According to HSE06 hybrid DFT, BiGa₂Se₄ (space group P4/nnc) has a calculated smallest valence-to-conduction band separation at the same k-point of 2.86 eV. At the HSE06 hybrid DFT level, potassium peroxydisulfate (K₂S₂O₈) (space group P1̄) shows an average volume per atom of 16 Å³ per atom. Measurements on it find a volume of 14.60 Å³/atom (diffraction).